DFT results

Ag₅CuGaSn (Pmm2, orthorhombic) was studied in PET-OMat-S (machine-learned potential), where its bulk modulus equals 79 GPa.
MoNi (P4/mmm) (+1.6% biaxial strain in the (001) plane) was studied in WC, where its density of states within about 0.2 eV of the Fermi level equals 1.042 states/eV per atom and its mean Fermi velocity equals 3.872 10⁵ m/s.
C40 TaSi2 (P6422) was studied in GGA-PBEsol, where its density equals 9.185 g/cm³, its mean distance to the nearest neighbour equals 2.564 Å, its lattice constant a equals 4.762 Å, its lattice constant c equals 6.549 Å and its shortest distance from Ta to another atom equals 2.597 Å. As measured, TaSi2 (P6422) has a density of 9.06 g/cm³ and a = 4.773, c = 6.552 Å (CrSi2 type).
Within GGA-PBE, ZnTe (F-43m) (+1.5% biaxial strain in the (001) plane) (remark: without LO-TO splitting) is found to have a highest zone-center phonon of 166 cm⁻¹. Experiment gives unstrained ZnTe (zinc blende, F-43m) a highest zone-centre phonon of 177 cm⁻¹ (single crystal, 300 K, off-resonance Raman).
Within GGA-PBE, HfSnO2 (P321) (on the lattice of HfTiO2) is found to have a density of states within about 0.4 eV of the Fermi level of 0.342 states/eV per atom.
t-tellurium (+2.4% strain along the [1-100] axis, no transverse cell relaxation) was studied in GGA-PBEsol, where its mean distance to the nearest neighbour equals 2.895 Å, its shortest distance from Te to its first shell of neighbours equals 2.892 Å and its longest distance from Te to its first shell of neighbours equals 2.901 Å.
tetragonal barium metatitanate (at p = 4 GPa) was studied in GW (G0W0 from PBE), where its calculated smallest direct gap equals 3.489 eV. When BaTiO3 (tetragonal, P4mm) at ambient pressure is measured, the smallest direct gap is 3.13 eV (single crystal, 298 K, from k^2 extrapolation, optical absorption edge).
ordered Cd₀.₅Zn₀.₅S (P-4m2, tetragonal) (same cell size and shape as CdZnSe₂) was studied in r²SCAN, where its elastic constant C33 equals 59.74 GPa, its elastic constant C44 equals 30.83 GPa, its Poisson's ratio (Hill average) equals 0.219, its longitudinal speed of sound in a polycrystal equals 4.132 km/s, its transverse speed of sound in a polycrystal equals 2.480 km/s and its elastic Debye temperature equals 277.3 K.
α-quartz-type carbon dioxide was studied in GGA-PBEsol, where its formation energy equals -0.88 eV per atom.
Within GGA-PBEsol, L12 NbRh₃ is found to have a density of states within about 0.2 eV of the Fermi level of 0.551 states/eV per atom, a mean Fermi velocity of 5.359 10⁵ m/s, a shear modulus (Hill average) of 164.7 GPa, a Young's modulus (Hill average) of 413.8 GPa, an elastic constant C11 of 444.9 GPa and an elastic constant C12 of 201.5 GPa.
Within SevenNet-l3i5+D3(BJ) (machine-learned potential), In₄TeSe₂S (P3m1, trigonal) is found to have a shear modulus (Hill average) of 10.12 GPa, a Young's modulus (Hill average) of 26.47 GPa, an elastic constant C11 of 52.95 GPa, an elastic constant C12 of 26.24 GPa, an elastic constant C13 of 10.52 GPa and an elastic constant C33 of 26.21 GPa.
Within r²SCAN, PbSn (Pm-3m, cubic) is found to have a volume of 29.1 Å³ per atom.
A two-dimensional crystal of aluminium trichloride was studied in PW91, where its electron affinity equals 2.49 eV.
GaAlB₂N₄ (P3m1, trigonal) (biaxial ε∥ = -1.5%, (0001) plane) was studied in GGA-PBEsol, where its lattice constant a equals 2.813 Å, its lattice constant c equals 19.03 Å, its density equals 4.441 g/cm³, its mean distance to the nearest neighbour equals 1.668 Å, its shortest distance from B to its first shell of neighbours equals 1.510 Å and its longest distance from B to its first shell of neighbours equals 1.710 Å.
RbAlSiO₄ (P6₃, hexagonal) (uniaxial strain ε = -1.5% along [11-20]) was studied in HSE06@PBE, where its calculated smallest direct gap equals 6.338 eV.
Within LDA, Ge₃C₂S₂ (P3, trigonal) (biaxial ε∥ = +1%, (0001) plane) is found to have a calculated band gap of 0.00 eV.
ScWPt₂ (Amm2, orthorhombic) was studied in AM05, where its calculated band gap equals 0.00 eV.
PtCo₃Ge₄ (Pm, monoclinic) was studied in rSCAN (remark: doubtful), where its density of states within about 0.2 eV of the Fermi level equals 0.416 states/eV per atom.
ordered AlSb₀.₅As₀.₅ (P-4m2, tetragonal) was studied in PBE+D3(BJ), where its bulk modulus equals 62 GPa.
TlGa2P3 (I-4m2) (on the lattice of TlIn2P3) was studied in PET-OMat-S (machine-learned potential), where its elastic constant C44 equals 36.32 GPa, its Poisson's ratio (Hill average) equals 0.088, its longitudinal speed of sound in a polycrystal equals 3.879 km/s, its transverse speed of sound in a polycrystal equals 2.607 km/s and its elastic Debye temperature equals 282.1 K.
A two-dimensional crystal of NiClI was studied in GGA-PBE (remark: doubtful), where its ionization energy equals 5.82 eV.
Within r2SCAN+rVV10, GeSc₄Te₇ (P-3m1, trigonal) is found to have a calculated band gap of 0.59 eV.
Within GGA-PBE, yttrium orthotantalate (P-4m2, tetragonal) is found to have a calculated smallest direct gap of 2.840 eV. Experimentally, YTaO4 (C2/c) has a band gap of 5.0 eV (transmittance).
A two-dimensional crystal of Sn₂NBr (uniaxial strain of +1.6% in the sheet plane, transverse to the shortest primitive vector) was studied in PW91, where its electron affinity equals 4.79 eV.